Relaxed structures from a DFT study of Sr on Ta's site in LiTaO3 (R3c)

They can include metastable forms and reference structures, such as a clean host or a free molecule. Learned potentials proposed many of the starting structures, and made any amorphous part.

A periodic cell (Li38O114SrTa37, charge -2, atomic moments summing to 0.9 μB), relaxed in r2SCAN with forces of up to 0.11 eV/Å left:
190
Lattice="7.706 10.3812 4.6005 12.8434 -1.483 -4.6005 -5.1374 11.8642 -4.6005" pbc="T T T"
Li 7.691 10.372 -8.984
O 8.485 8.861 -7.656
O 5.994 10.453 -7.67
O 8.623 11.788 -7.615
Li 5.136 8.87 -6.926
Li 10.257 8.944 -6.839
Li 7.679 13.303 -6.824
Ta 10.268 5.95 -6.166
Ta 2.585 10.39 -6.165
Ta 10.275 14.823 -6.17
Sr 7.651 10.322 -5.953
O 12.207 3.015 -5.211
O 9.276 4.617 -5.203
O 6.788 5.69 -5.234
O 11.924 5.715 -5.216
O 4.474 7.438 -5.185
O 9.632 7.47 -5.204
O 6.381 8.511 -5.232
O 11.987 8.965 -5.16
O 1.579 9.072 -5.199
O -0.922 10.18 -5.217
O 4.222 10.184 -5.184
O 1.935 11.925 -5.205
O 12.23 11.9 -5.209
O 4.133 13.549 -5.204
O 9.273 13.535 -5.185
O 11.93 14.624 -5.209
O 6.796 14.816 -5.155
O 9.654 16.373 -5.213
O 11.847 17.981 -5.213
O 9.78 10.219 -5.146
O 6.826 12.279 -5.139
Li 5.063 11.913 -4.558
Li 12.849 16.334 -4.581
Li 10.282 2.966 -4.539
Li 7.745 7.289 -4.525
Li 2.502 7.419 -4.494
Li 12.862 7.365 -4.511
Li -0.002 11.871 -4.543
Li 10.313 11.927 -4.548
Li 7.747 16.372 -4.514
Ta 10.272 -0.007 -3.858
Ta 7.707 4.427 -3.861
Ta 12.837 4.446 -3.856
Ta -0.012 8.889 -3.88
Ta 10.29 8.964 -3.883
Ta 7.659 13.347 -3.874
Ta 12.853 13.326 -3.895
Ta 2.559 13.36 -3.864
Ta 10.263 17.819 -3.881
Ta 15.449 17.799 -3.887
Ta 5.074 8.907 -3.767
Ta -2.599 13.35 -3.847
O 8.579 8.717 -2.977
O 5.849 10.443 -2.962
O 13.757 17.549 -2.967
O 8.596 -0.178 -2.912
O 5.805 1.546 -2.906
O 10.91 1.561 -2.904
O 3.586 3.147 -2.922
O 8.708 3.143 -2.899
O 13.843 3.125 -2.9
O 6.057 4.258 -2.919
O 11.182 4.263 -2.925
O 3.207 6 -2.917
O 8.316 6.012 -2.936
O 13.514 5.969 -2.915
O 11.334 7.549 -2.903
O 0.977 7.564 -2.901
O -1.65 8.7 -2.907
O 3.396 8.702 -2.906
O 13.807 8.703 -2.889
O 0.654 10.433 -2.929
O 16.064 10.446 -2.928
O -1.536 12.028 -2.908
O 3.608 12.031 -2.929
O 8.715 12.028 -2.921
O 13.848 12.017 -2.92
O 0.941 13.141 -2.9
O 11.202 13.128 -2.926
O 16.325 13.162 -2.911
O -1.899 14.9 -2.913
O 3.232 14.882 -2.919
O 13.498 14.858 -2.911
O 8.358 14.965 -2.899
O 16.426 16.433 -2.925
O 0.998 16.458 -2.924
O 6.119 16.517 -2.88
O 11.276 16.492 -2.915
O 3.48 17.59 -2.935
O 8.622 17.634 -2.914
O 10.918 19.348 -2.912
O 6.035 7.592 -2.761
O 10.979 10.384 -2.764
O 6.074 13.237 -2.764
Li 10.266 5.956 -2.273
Li 0.002 14.814 -2.264
Li 10.264 14.826 -2.271
Li 7.689 19.293 -2.258
Li 7.724 1.5 -2.241
Li -0.012 5.925 -2.244
Li 5.104 5.918 -2.224
Li 15.423 5.944 -2.247
Li 2.555 10.411 -2.243
Li 7.732 10.401 -2.205
Li 12.882 10.377 -2.214
Li 15.425 14.829 -2.249
Li 5.13 14.882 -2.218
Ta 0.022 2.965 -1.557
Ta 5.14 2.967 -1.563
Ta 7.697 7.431 -1.571
Ta 12.82 7.426 -1.588
Ta 17.979 7.448 -1.563
Ta -0.011 11.81 -1.559
Ta 5.144 11.914 -1.559
Ta 10.291 11.863 -1.569
Ta 15.423 11.867 -1.57
Ta 2.572 16.316 -1.582
Ta 7.724 16.303 -1.583
Ta 12.879 16.289 -1.622
Ta 5.128 20.759 -1.567
Ta 10.322 2.98 -1.538
Ta 2.542 7.401 -1.548
O 1.695 2.784 -0.66
O 17.288 8.992 -0.683
O 1.907 17.827 -0.662
O 4.142 19.378 -0.689
O 1.944 0.049 -0.619
O 4.159 1.647 -0.636
O 6.792 2.775 -0.603
O 4.502 4.516 -0.623
O 9.612 4.537 -0.638
O 1.563 6.068 -0.606
O 6.727 6.107 -0.586
O 11.85 6.1 -0.596
O 4.197 7.204 -0.607
O 9.357 7.243 -0.633
O 14.501 7.206 -0.621
O 1.918 8.938 -0.596
O 7.077 8.971 -0.607
O 12.224 8.957 -0.595
O 4.153 10.534 -0.638
O 9.267 10.561 -0.603
O 14.405 10.552 -0.613
O 19.542 10.565 -0.622
O 1.684 11.661 -0.638
O 6.788 11.663 -0.606
O 11.922 11.698 -0.57
O 17.06 11.693 -0.64
O 4.471 13.383 -0.568
O 9.636 13.424 -0.625
O 14.762 13.396 -0.608
O 1.575 14.983 -0.616
O 6.701 15.017 -0.591
O 11.839 15.011 -0.632
O 4.221 16.097 -0.621
O 9.359 16.14 -0.593
O 7.069 17.873 -0.619
O 1.647 20.546 -0.64
Li 7.718 4.458 0.04
Li 10.287 8.915 0.045
Li 15.402 8.904 0.038
Li 7.708 13.362 0.045
Li 5.15 17.782 0.032
Li 2.589 4.441 0.056
Li 5.141 8.898 0.051
Li 2.561 13.344 0.052
Li 12.844 13.371 0.058
Ta 5.143 5.939 0.739
Ta 10.273 5.941 0.716
Ta 2.584 10.391 0.718
Ta 7.708 10.395 0.746
Ta 12.846 10.395 0.746
Ta 10.272 14.839 0.719
Ta 5.144 14.845 0.751
O 3.495 5.738 1.692
O 5.78 7.477 1.674
O 10.919 7.489 1.655
O 3.587 9.057 1.659
O 8.706 9.066 1.687
O 13.841 9.071 1.708
O 6.057 10.198 1.684
O 11.195 10.187 1.687
O 8.366 11.929 1.683
O 6.149 13.517 1.685
O 8.629 14.639 1.674
O 5.791 16.368 1.695
Li 7.699 7.412 2.337
Li 5.136 11.883 2.357
Li 10.29 11.879 2.361

A periodic cell (Li38O114SrTa37, atomic moments summing to 0.9 μB), relaxed in r2SCAN:
190
Lattice="7.706 10.3812 4.6005 12.8434 -1.483 -4.6005 -5.1374 11.8642 -4.6005" pbc="T T T"
Li 7.688 10.361 -8.949
O 8.46 8.848 -7.643
O 6.009 10.466 -7.626
O 8.628 11.734 -7.554
Li 5.129 8.825 -7.152
Li 10.263 8.94 -6.921
Li 7.665 13.251 -6.81
Ta 10.26 14.826 -6.154
Ta 10.257 5.963 -6.146
Ta 2.58 10.396 -6.149
Sr 7.625 10.212 -5.894
O 6.817 5.686 -5.263
O 4.852 7.604 -5.319
O 6.121 8.385 -5.323
O 12.197 3.029 -5.202
O 9.275 4.616 -5.201
O 11.913 5.738 -5.201
O 9.589 7.475 -5.184
O 1.572 9.077 -5.185
O 11.817 9.09 -5.195
O -0.94 10.186 -5.216
O 9.886 10.197 -5.241
O 1.916 11.929 -5.196
O 12.186 11.928 -5.242
O 4.122 13.55 -5.205
O 9.266 13.541 -5.172
O 11.922 14.65 -5.195
O 9.65 16.387 -5.193
O 11.834 18 -5.198
O 4.204 10.21 -5.122
O 6.853 12.225 -5.139
O 6.776 14.795 -5.148
Li 12.872 16.373 -4.711
Li -0.048 11.895 -4.61
Li 10.27 2.963 -4.537
Li 7.698 7.242 -4.497
Li 12.834 7.381 -4.482
Li 5.069 11.953 -4.545
Li 10.3 11.963 -4.522
Li 7.735 16.358 -4.517
Li 2.35 7.419 -4.402
Ta 7.697 4.428 -3.859
Ta -0.046 8.893 -3.888
Ta 7.641 13.338 -3.876
Ta 12.835 13.266 -3.948
Ta -2.636 13.37 -3.853
Ta 2.575 13.373 -3.889
Ta 10.262 17.811 -3.855
Ta 15.471 17.779 -3.915
Ta 10.276 -0.005 -3.839
Ta 12.821 4.448 -3.841
Ta 10.284 8.879 -3.779
Ta 5.025 9.015 -3.673
O 8.515 8.789 -3.053
O -1.53 12.043 -2.97
O 13.76 17.502 -3.035
O 3.471 17.595 -2.954
O 8.6 -0.182 -2.892
O 5.787 1.555 -2.91
O 10.903 1.564 -2.897
O 8.695 3.148 -2.894
O 13.823 3.141 -2.877
O 3.581 3.177 -2.935
O 6.043 4.279 -2.922
O 11.165 4.27 -2.915
O 8.287 6.042 -2.948
O 13.498 5.98 -2.902
O 3.193 6.057 -2.945
O 11.304 7.527 -2.914
O 0.965 7.58 -2.9
O -1.664 8.717 -2.894
O 3.363 8.744 -2.888
O 13.756 8.697 -2.909
O 0.629 10.438 -2.906
O 16.036 10.446 -2.924
O 5.868 10.491 -2.919
O 3.591 12.048 -2.916
O 8.718 12.018 -2.943
O 13.839 12.005 -2.939
O 11.204 13.128 -2.929
O 0.928 13.175 -2.9
O 16.323 13.162 -2.892
O 13.57 14.799 -2.935
O -1.926 14.915 -2.909
O 3.23 14.894 -2.931
O 8.34 14.963 -2.899
O 16.434 16.429 -2.931
O 0.985 16.476 -2.937
O 6.107 16.535 -2.886
O 11.278 16.511 -2.86
O 8.614 17.64 -2.908
O 10.912 19.349 -2.891
O 6.02 7.637 -2.799
O 10.937 10.363 -2.77
O 6.051 13.239 -2.769
Li 7.712 1.503 -2.257
Li 10.238 14.845 -2.271
Li -0.018 14.867 -2.315
Li 7.681 19.298 -2.252
Li -0.031 5.933 -2.237
Li 5.089 5.937 -2.246
Li 10.232 5.929 -2.244
Li 15.42 5.943 -2.236
Li 2.516 10.444 -2.203
Li 12.86 10.373 -2.203
Li 15.503 14.811 -2.232
Li 5.127 14.905 -2.224
Li 7.726 10.443 -2.144
Ta 0.005 11.881 -1.656
Ta 12.957 16.149 -1.744
Ta -0.007 2.974 -1.552
Ta 5.126 2.984 -1.562
Ta 7.665 7.438 -1.563
Ta 17.979 7.457 -1.56
Ta 10.279 11.884 -1.557
Ta 15.411 11.869 -1.56
Ta 2.57 16.314 -1.594
Ta 7.703 16.3 -1.593
Ta 5.116 20.782 -1.579
Ta 10.313 2.993 -1.544
Ta 2.51 7.402 -1.517
Ta 12.861 7.424 -1.546
Ta 5.119 11.955 -1.524
O 9.344 7.269 -0.665
O 17.294 8.992 -0.655
O 1.909 17.835 -0.696
O 4.138 19.384 -0.699
O 1.924 0.061 -0.621
O 4.134 1.674 -0.647
O 1.666 2.792 -0.638
O 6.78 2.788 -0.605
O 4.486 4.54 -0.627
O 9.607 4.552 -0.648
O 1.552 6.064 -0.59
O 6.708 6.132 -0.597
O 11.844 6.112 -0.603
O 4.18 7.229 -0.609
O 14.504 7.232 -0.598
O 1.88 8.944 -0.59
O 7.064 8.993 -0.618
O 12.211 8.957 -0.601
O 14.391 10.55 -0.611
O 4.116 10.553 -0.635
O 9.244 10.585 -0.602
O 19.536 10.575 -0.603
O 1.619 11.648 -0.638
O 6.767 11.691 -0.586
O 11.911 11.696 -0.581
O 17.042 11.68 -0.627
O 9.638 13.443 -0.626
O 14.746 13.394 -0.598
O 1.561 14.976 -0.643
O 6.68 15.025 -0.593
O 11.844 15.078 -0.624
O 4.208 16.106 -0.618
O 9.34 16.15 -0.601
O 7.06 17.881 -0.613
O 1.637 20.554 -0.633
O 4.436 13.408 -0.547
Li 7.708 4.476 0.033
Li 5.144 17.786 0.022
Li 2.58 4.436 0.07
Li 5.124 8.916 0.078
Li 10.275 8.93 0.059
Li 15.412 8.929 0.059
Li 2.546 13.346 0.076
Li 7.699 13.383 0.064
Li 12.825 13.374 0.086
Ta 5.111 5.951 0.745
Ta 10.263 5.962 0.712
Ta 2.564 10.389 0.73
Ta 12.845 10.399 0.749
Ta 10.256 14.869 0.727
Ta 7.691 10.412 0.754
Ta 5.134 14.869 0.765
O 10.903 7.507 1.646
O 3.479 5.751 1.704
O 5.762 7.49 1.673
O 3.563 9.068 1.671
O 8.689 9.078 1.686
O 13.837 9.082 1.722
O 6.037 10.209 1.686
O 11.184 10.193 1.683
O 8.353 11.943 1.692
O 6.138 13.532 1.694
O 8.625 14.655 1.687
O 5.787 16.384 1.706
Li 7.687 7.412 2.328
Li 5.117 11.891 2.379
Li 10.285 11.901 2.366

A periodic cell (Li38O114SrTa37, charge +2, atomic moments summing to 0.9 μB), relaxed in r2SCAN:
190
Lattice="7.706 10.3812 4.6005 12.8434 -1.483 -4.6005 -5.1374 11.8642 -4.6005" pbc="T T T"
Li 7.651 10.469 -9.005
O 6.042 10.508 -7.619
O 8.627 11.755 -7.599
O 8.268 8.785 -7.286
Li 5.11 8.87 -7.175
Li 7.647 13.374 -7.225
Li 10.363 8.958 -6.725
Ta 10.308 5.913 -6.172
O 7.647 8.315 -6.177
Ta 2.617 10.353 -6.196
Ta 10.275 14.797 -6.169
Sr 7.541 10.696 -5.757
O 6.784 12.88 -5.351
O 6.8 5.738 -5.25
O 4.67 7.574 -5.264
O 4.346 10.179 -5.28
O 4.086 13.5 -5.282
O 6.714 14.358 -5.281
O 12.238 2.995 -5.205
O 9.285 4.593 -5.227
O 11.958 5.673 -5.225
O 9.745 7.418 -5.164
O 11.989 8.994 -5.178
O 1.622 9.055 -5.194
O -0.906 10.16 -5.218
O 9.696 10.178 -5.166
O 1.946 11.881 -5.214
O 12.246 11.907 -5.214
O 11.936 14.609 -5.217
O 9.638 16.342 -5.202
O 11.855 17.963 -5.232
O 9.311 13.497 -5.125
Li 10.304 2.902 -4.728
Li 2.533 7.377 -4.566
Li -0.025 11.854 -4.554
Li 10.388 11.872 -4.555
Li 12.768 16.295 -4.626
Li 7.906 7.242 -4.45
Li 12.858 7.37 -4.535
Li 5.005 11.983 -4.487
Li 7.8 16.478 -4.445
Ta 15.351 17.559 -4.061
Ta 7.631 4.478 -3.958
Ta 10.247 -0.04 -3.913
Ta 10.322 8.98 -3.882
Ta 2.538 13.316 -3.92
Ta 12.864 13.337 -3.886
Ta 10.259 17.813 -3.918
Ta 12.847 4.444 -3.845
Ta 0.022 8.925 -3.848
Ta 4.982 8.906 -3.809
Ta -2.586 13.33 -3.839
Ta 7.876 13.415 -3.672
O 5.932 10.471 -3.166
O 13.703 17.53 -3.061
O 10.853 1.587 -3.039
O 8.604 3.091 -2.958
O 8.346 5.966 -2.951
O 6.174 7.656 -3.001
O 8.641 8.688 -2.968
O 16.071 10.435 -2.96
O 3.654 12.032 -2.978
O 6.202 16.444 -2.954
O 1.04 16.45 -2.972
O 8.595 -0.204 -2.938
O 5.795 1.525 -2.902
O 3.592 3.146 -2.931
O 13.852 3.108 -2.893
O 11.211 4.241 -2.874
O 6.044 4.251 -2.945
O 3.233 6.03 -2.948
O 13.534 5.953 -2.912
O 11.369 7.546 -2.92
O 1.019 7.576 -2.901
O -1.627 8.701 -2.902
O 13.836 8.688 -2.893
O 3.443 8.775 -2.854
O 0.688 10.448 -2.933
O 8.722 11.928 -2.939
O -1.518 12.012 -2.909
O 13.86 12.004 -2.947
O 0.952 13.148 -2.912
O 11.215 13.117 -2.919
O 16.348 13.141 -2.948
O 3.281 14.836 -2.945
O -1.907 14.886 -2.906
O 13.51 14.869 -2.911
O 8.477 14.981 -2.89
O 16.432 16.442 -2.945
O 11.274 16.495 -2.907
O 3.516 17.555 -2.95
O 8.629 17.627 -2.918
O 10.924 19.331 -2.937
O 11.02 10.406 -2.793
O 6.175 13.198 -2.824
Li 7.649 1.415 -2.286
Li -0.006 5.913 -2.256
Li 10.303 5.969 -2.293
Li 15.44 5.95 -2.275
Li -0.009 14.822 -2.277
Li 5.217 14.835 -2.264
Li 15.444 14.787 -2.288
Li 7.698 19.308 -2.253
Li 5.147 5.941 -2.247
Li 7.731 10.33 -2.177
Li 12.925 10.357 -2.245
Li 2.559 10.462 -2.194
Li 10.36 14.85 -2.201
Ta 10.072 2.962 -1.751
Ta 2.629 16.184 -1.675
Ta 0.033 2.951 -1.575
Ta 5.129 2.954 -1.566
Ta 7.737 7.417 -1.594
Ta 12.83 7.427 -1.603
Ta 18.022 7.411 -1.588
Ta 0.022 11.841 -1.553
Ta 15.414 11.848 -1.603
Ta 5.174 11.876 -1.59
Ta 12.849 16.323 -1.644
Ta 5.147 20.774 -1.564
Ta 2.537 7.358 -1.526
Ta 10.36 11.842 -1.531
Ta 7.716 16.376 -1.531
O 1.693 2.745 -0.656
O 6.7 6.11 -0.667
O 17.314 8.946 -0.685
O 4.19 10.517 -0.679
O 1.72 11.64 -0.663
O 6.823 11.615 -0.652
O 17.058 11.652 -0.697
O 14.76 13.402 -0.661
O 1.886 17.765 -0.702
O 1.922 0.007 -0.571
O 4.146 1.637 -0.638
O 6.792 2.768 -0.613
O 4.496 4.502 -0.622
O 9.675 4.458 -0.639
O 1.595 6.039 -0.585
O 11.871 6.082 -0.61
O 4.229 7.202 -0.631
O 9.373 7.182 -0.641
O 14.52 7.19 -0.638
O 1.935 8.915 -0.596
O 7.096 8.942 -0.638
O 12.233 8.94 -0.588
O 9.31 10.537 -0.605
O 14.406 10.541 -0.621
O 19.55 10.552 -0.641
O 4.531 13.363 -0.628
O 9.658 13.417 -0.641
O 1.59 14.974 -0.636
O 6.727 15.01 -0.635
O 11.845 15.052 -0.635
O 4.237 16.098 -0.643
O 9.364 16.144 -0.6
O 7.063 17.88 -0.602
O 4.125 19.434 -0.588
O 1.672 20.556 -0.562
O 11.953 11.693 -0.546
Li 7.703 4.48 -0.023
Li 15.409 8.884 -0.027
Li 2.594 13.312 0.045
Li 2.597 4.399 0.057
Li 5.162 8.886 0.051
Li 10.293 8.884 0.054
Li 7.724 13.344 0.058
Li 12.846 13.366 0.065
Li 5.167 17.794 0.064
Ta 5.137 5.923 0.722
Ta 10.318 5.915 0.71
Ta 2.601 10.365 0.71
Ta 7.741 10.381 0.731
Ta 5.161 14.828 0.724
Ta 10.28 14.839 0.727
Ta 12.872 10.361 0.753
O 3.636 9.049 1.644
O 3.517 5.719 1.707
O 5.819 7.448 1.676
O 10.916 7.437 1.693
O 8.738 9.038 1.674
O 13.87 9.047 1.718
O 6.099 10.168 1.684
O 11.213 10.158 1.706
O 8.383 11.917 1.66
O 6.174 13.51 1.659
O 8.645 14.639 1.675
O 5.814 16.354 1.668
Li 7.747 7.387 2.162
Li 5.146 11.869 2.321
Li 10.303 11.886 2.364

A periodic cell (Li38O114SrTa37, charge +1), relaxed in r2SCAN:
190
Lattice="7.706 10.3812 4.6005 12.8434 -1.483 -4.6005 -5.1374 11.8642 -4.6005" pbc="T T T"
Li 7.708 10.351 -8.943
O 8.466 8.844 -7.666
O 6.075 10.493 -7.575
O 8.652 11.743 -7.536
Li 5.178 8.856 -7.132
Li 7.683 13.261 -6.805
Ta 10.288 5.856 -6.266
Ta 2.596 10.407 -6.182
Ta 10.269 14.874 -6.182
Sr 7.808 10.217 -5.858
O 6.82 5.674 -5.272
O 9.506 7.492 -5.341
O 4.895 7.628 -5.343
O 6.164 8.419 -5.343
O 12.202 3.038 -5.224
O 9.28 4.615 -5.234
O 11.894 5.759 -5.219
O 11.854 8.955 -5.196
O 1.579 9.076 -5.22
O -0.947 10.194 -5.21
O 1.92 11.93 -5.23
O 12.22 11.91 -5.246
O 4.117 13.54 -5.213
O 9.224 13.607 -5.209
O 11.905 14.632 -5.199
O 6.757 14.8 -5.156
O 9.659 16.426 -5.222
O 11.849 17.998 -5.214
O 4.198 10.207 -5.133
O 6.887 12.185 -5.131
Li 12.869 16.36 -4.714
Li -0.011 11.882 -4.584
Li 5.072 11.94 -4.601
Li 10.391 12.3 -4.604
Li 10.28 2.951 -4.534
Li 7.603 7.228 -4.47
Li 12.929 7.371 -4.543
Li 7.753 16.359 -4.534
Li 2.389 7.43 -4.424
O 9.952 10.535 -4.392
Ta 10.271 8.576 -3.972
Ta 12.879 13.261 -3.96
Ta 7.695 4.416 -3.87
Ta 12.808 4.451 -3.86
Ta -0.001 8.872 -3.933
Ta 2.542 13.349 -3.877
Ta -2.618 13.387 -3.851
Ta 7.598 13.375 -3.893
Ta 10.284 17.822 -3.859
Ta 15.462 17.771 -3.943
Ta 10.322 -0.022 -3.829
Ta 5.044 9.018 -3.691
O 8.538 8.668 -3.082
O 10.727 10.43 -3.104
O 5.758 1.561 -2.97
O 3.579 3.167 -2.951
O 8.307 6.007 -2.959
O -1.645 8.657 -2.961
O 11.205 13.134 -2.96
O 16.436 16.404 -2.985
O 13.769 17.503 -3.047
O 3.485 17.59 -2.958
O 8.62 -0.19 -2.91
O 10.923 1.563 -2.896
O 8.7 3.128 -2.914
O 13.834 3.163 -2.908
O 6.052 4.269 -2.931
O 11.164 4.264 -2.932
O 13.487 5.997 -2.924
O 3.241 6.065 -2.947
O 11.255 7.478 -2.864
O 0.998 7.573 -2.926
O 3.38 8.744 -2.912
O 13.758 8.685 -2.931
O 0.614 10.43 -2.928
O 16.059 10.444 -2.931
O 5.889 10.494 -2.927
O -1.598 12.028 -2.884
O 3.587 12.03 -2.93
O 13.859 11.999 -2.948
O 0.91 13.113 -2.915
O 16.34 13.16 -2.906
O 13.575 14.808 -2.948
O -1.915 14.919 -2.911
O 3.213 14.882 -2.946
O 8.363 14.99 -2.925
O 0.99 16.466 -2.949
O 6.118 16.532 -2.888
O 11.292 16.516 -2.871
O 8.639 17.647 -2.917
O 10.945 19.354 -2.907
O 6.035 7.629 -2.829
Li -2.513 10.325 -2.839
O 8.648 12.144 -2.839
O 6.013 13.266 -2.795
Li 7.703 1.493 -2.268
Li 0.021 5.922 -2.255
Li 15.436 5.945 -2.26
Li -0.005 14.819 -2.329
Li 15.492 14.8 -2.251
Li 5.111 14.919 -2.264
Li 10.26 14.886 -2.311
Li 7.691 19.291 -2.283
Li 5.128 5.938 -2.241
Li 10.222 5.867 -2.185
Li 2.513 10.445 -2.223
Li 7.785 10.407 -2.195
Li 12.949 10.385 -2.201
Ta 12.964 16.154 -1.753
Ta 0.009 2.974 -1.564
Ta 5.124 2.977 -1.573
Ta 10.288 2.974 -1.553
Ta 7.691 7.436 -1.582
Ta 17.994 7.452 -1.575
Ta -0.033 11.788 -1.599
Ta 5.135 11.937 -1.557
Ta 15.448 11.867 -1.56
Ta 10.209 11.982 -1.566
Ta 2.579 16.316 -1.621
Ta 7.724 16.29 -1.606
Ta 5.126 20.793 -1.61
Ta 2.537 7.409 -1.526
Ta 12.897 7.415 -1.548
O 9.616 4.552 -0.66
O 9.351 7.25 -0.662
O 12.189 8.97 -0.676
O 17.337 8.988 -0.652
O 9.269 10.577 -0.656
O 11.898 11.628 -0.718
O 1.57 14.978 -0.65
O 1.913 17.833 -0.715
O 4.149 19.398 -0.719
O 1.943 0.057 -0.616
O 4.148 1.658 -0.64
O 1.673 2.79 -0.641
O 6.776 2.768 -0.625
O 4.483 4.529 -0.641
O 1.55 6.087 -0.614
O 6.706 6.118 -0.628
O 11.869 6.11 -0.598
O 4.2 7.231 -0.619
O 14.521 7.258 -0.593
O 1.914 8.95 -0.609
O 7.085 8.994 -0.648
O 14.405 10.544 -0.639
O 4.128 10.553 -0.643
O 19.558 10.575 -0.606
O 1.623 11.64 -0.634
O 6.77 11.699 -0.598
O 17.068 11.681 -0.628
O 4.438 13.395 -0.564
O 14.754 13.388 -0.619
O 9.624 13.466 -0.601
O 6.7 15.014 -0.604
O 11.85 15.071 -0.64
O 4.219 16.093 -0.643
O 9.36 16.154 -0.602
O 7.074 17.88 -0.649
O 1.653 20.553 -0.648
Li 5.158 17.795 -0.068
Li 2.577 4.456 0.05
Li 7.715 4.457 0.003
Li 10.28 8.927 0.01
Li 15.449 8.947 0.046
Li 2.543 13.327 0.046
Li 5.145 8.915 0.066
Li 12.826 13.341 0.054
Li 7.694 13.387 0.074
Ta 5.14 5.946 0.72
Ta 10.283 5.958 0.709
Ta 2.583 10.396 0.723
Ta 7.706 10.416 0.724
Ta 12.844 10.388 0.708
Ta 5.127 14.815 0.711
Ta 10.284 14.904 0.742
O 10.923 7.505 1.635
O 11.186 10.201 1.649
O 3.492 5.761 1.68
O 5.779 7.485 1.656
O 3.575 9.072 1.668
O 8.703 9.082 1.658
O 13.838 9.083 1.682
O 6.061 10.201 1.664
O 8.365 11.948 1.67
O 6.156 13.524 1.673
O 8.65 14.667 1.691
O 5.815 16.351 1.682
Li 7.705 7.424 2.302
Li 5.141 11.877 2.378
Li 10.291 11.896 2.356

A periodic cell (Li16O48SrTa15, charge +3), relaxed in HSE06 with forces of up to 0.15 eV/Å left:
80
Lattice="5.1374 -8.8982 0 -5.1374 -8.8982 0 -5.1374 -2.9661 -9.201" pbc="T T T"
Li -5.16 -11.884 -9.093
Li -0.117 -11.695 -8.994
Ta -5.021 -6.044 -8.823
Ta -2.658 -10.387 -8.526
Ta -5.159 -14.812 -8.45
Ta -7.75 -10.381 -8.387
O -1.683 -11.697 -7.702
O -4.247 -19.374 -7.593
O -4.526 -13.249 -7.561
O -1.987 -8.798 -7.632
O -4.05 -16.061 -7.452
O -6.751 -15.067 -7.465
O -4.258 -10.566 -7.512
O -7.11 -8.785 -7.47
O -4.239 -7.296 -7.542
O -6.702 -11.674 -7.419
O -4.691 -4.683 -7.272
Li -5.209 -17.739 -7.234
O -1.45 -14.776 -7.246
Li -2.693 -13.2 -7.093
Li -5.23 -8.956 -6.862
Li -2.555 -4.393 -6.684
O -0.524 -14.115 -6.384
Ta -2.768 -7.45 -6.331
Ta -5.118 -11.883 -6.174
Ta -2.631 -16.388 -6.059
Sr -0.224 -11.629 -5.827
O -3.319 -12.125 -5.311
O -0.941 -9.426 -5.26
O -0.978 -7.981 -5.276
O -3.635 -8.722 -5.233
O -6.089 -7.662 -5.168
O -3.062 -5.958 -5.205
O -3.214 -3.23 -5.17
O -3.554 -17.657 -5.062
O -3.14 -14.765 -5.127
O -5.971 -13.211 -5.14
O -5.7 -10.386 -5.135
Li -7.596 -10.476 -4.539
Li -2.769 -10.326 -4.543
Li -4.957 -6.136 -4.475
Li -0.03 -5.897 -4.48
Ta -5.168 -8.897 -3.858
Ta -2.557 -4.391 -3.894
Ta -2.75 -13.325 -3.769
Ta 0.135 -8.857 -3.63
O -1.833 -11.747 -3.116
O -1.524 -14.537 -2.977
O 0.933 -13.575 -2.968
O -1.635 -18.046 -2.886
O 0.979 -10.321 -2.884
O -4.05 -10.188 -2.914
O -4.494 -7.359 -2.938
O 0.728 -7.248 -2.915
O -1.465 -5.809 -2.933
O -4.272 -13.402 -2.793
O -1.911 -2.926 -2.812
O -1.558 -8.983 -2.735
Li -5.185 -11.724 -2.63
Li -2.6 -7.296 -2.303
Li -2.489 -16.25 -2.224
Li -0.026 -11.958 -2.202
Ta 0.03 -14.841 -1.601
Ta -2.501 -10.271 -1.604
Ta 2.591 -10.403 -1.516
Ta -0.1 -5.989 -1.528
O -1.074 -16.076 -0.704
O 1.861 -8.828 -0.711
O -3.468 -6.206 -0.66
O 1.593 -6.075 -0.674
O -0.525 -13.289 -0.603
O -3.479 -11.772 -0.631
O -0.918 -10.65 -0.621
O -1.002 -7.279 -0.561
O -0.863 -1.677 -0.572
O 1.633 -11.679 -0.514
O -3.194 -8.948 -0.494
O -0.811 -4.436 -0.527
Li -2.406 -13.494 -0.09
Li 2.396 -13.442 -0.018
